Computed values

Zr6CN5 (P-3m1, No. 164) was studied in DFT-HSE06, where its cell volume per atom equals 12.0 Å3/atom.
Na2FeBr4 (Cmmm) was studied in DFT-HSE06, where its cell volume per atom equals 29.0 Å3/atom.
BiCa2IO6 (R3, No. 146) was studied in GAM, where its cell volume per atom equals 16.7 Å3/atom.
Within optB88-vdW, CuBC4N4 (copper(I) tetracyanoborate) (P-43m, No. 215) (-4.5% strain applied along the [001] axis) is found to have a cell volume per atom of 15.8 Å3/atom.
Within SevenNet-l3i5+D3(BJ) (machine-learned potential), Lu2Se3 (lutetium sesquiselenide) (P21/m, No. 11) is found to have a cell volume per atom of 24.3 Å3/atom.
Pb2SnCGe2 (I-4m2, No. 119) was studied in OFR2, where its cell volume per atom equals 25.8 Å3/atom.
Zn2Cd4S3Se3 (P3m1, No. 156) was studied in DFT-r2SCAN, where its cell volume per atom equals 25.0 Å3/atom.
MgGeN2 (magnesium germanium nitride) (R-3m, No. 166) (-1% equibiaxial strain in (10-10)) was studied in PET-OMat-S+D3(BJ) (machine-learned potential), where its cell volume per atom equals 9.3 Å3/atom.
Within rVV10, HfTe2 (hafnium(IV) telluride) (I4/mmm, No. 139) is found to have a cell volume per atom of 27.2 Å3/atom.
In2AlN3 (I-4m2) was studied in DFT-PBEsol, where its cell volume per atom equals 13.6 Å3/atom.
ZnCsP (P63/mmc, No. 194) was studied in DFT-PBEsol, where its cell volume per atom equals 27.3 Å3/atom.
YGe3 (Cmcm, No. 63) (-2% strain applied along the [010] axis) was studied in DFT-PBEsol, where its cell volume per atom equals 19.8 Å3/atom.
ordered Ga0.5Al0.5Sb (Pmm2, No. 25) was studied in PET-OMAD-S (machine-learned potential), where its cell volume per atom equals 28.8 Å3/atom.
ordered Mg0.25Zn0.75O (R-3m, No. 166) was studied in rigid-ion Morse (force field), where its cell volume per atom equals 9.2 Å3/atom.
Within PET-MAD-S 1.6 (machine-learned potential), CsFrAt2 (P4/mmm, No. 123) (+0.8% equibiaxial strain in (001)) is found to have a cell volume per atom of 59.3 Å3/atom.
SnCdAgCuSTe3 (P1, No. 1) was studied in DFT-PBEsol, where its cell volume per atom equals 28.6 Å3/atom.
Within DFT-r2SCAN, SnLi2MgSSe3 (Cm, No. 8) is found to have a cell volume per atom of 24.6 Å3/atom.
Within DFT-r2SCAN, AlB4N5 (I-4m2) (-0.75% biaxial strain in the (001) plane) is found to have a cell volume per atom of 6.6 Å3/atom.
Within DFT-HSE06, CaZn (Pm-3m) is found to have a cell volume per atom of 25.6 Å3/atom.
Within rev-vdW-DF2, Ta2CO (P4/mmm, No. 123) is found to have a cell volume per atom of 11.1 Å3/atom.
Within DFT-PBEsol, AuScMg2 (F-43m, No. 216) is found to have a cell volume per atom of 18.8 Å3/atom.
Within DFT-r2SCAN, Ir2PtNiAl2 (P4mm) is found to have a cell volume per atom of 13.3 Å3/atom.
Within DFT-PBEsol, ZnAuCsTe2 (Cmme, No. 67) is found to have a cell volume per atom of 33.3 Å3/atom.
Within HSE03, LaZnPO (R-3m) (-3% uniaxial strain along [11-20]) is found to have a cell volume per atom of 18.3 Å3/atom.
Fe2LaGe2 (I4/mmm, No. 139) was studied in PET-OMAD-S (machine-learned potential), where its cell volume per atom equals 16.6 Å3/atom.
Within DFT-PBEsol, In2Ga5N7 (R3m) is found to have a cell volume per atom of 12.5 Å3/atom.
Be3Cu5S6Se2 (P3m1) was studied in DFT-PBEsol, where its cell volume per atom equals 16.4 Å3/atom.
Within PET-OMat-S (machine-learned potential), Hg3Zn3S4Te2 (Cm) is found to have a cell volume per atom of 26.5 Å3/atom.
Within HISS, MgCdPt2In2 (P-4m2) is found to have a cell volume per atom of 21.4 Å3/atom.
When unstrained HfO2 (P21/c) is measured, the volume is 11.53 Å³/atom (diffraction). rutile hafnium(IV) oxide (-2% equibiaxial strain in (001)) was studied in DFT-r2SCAN, where its cell volume per atom equals 12.1 Å3/atom.
SnIn7Ni4 (P-43m, No. 215) was studied in MACE-MPA-0 (machine-learned potential), where its cell volume per atom equals 20.3 Å3/atom.
ordered In0.5Ga0.5N (P-4m2, No. 115) was studied in PET-OMat-S (machine-learned potential), where its cell volume per atom equals 13.8 Å3/atom.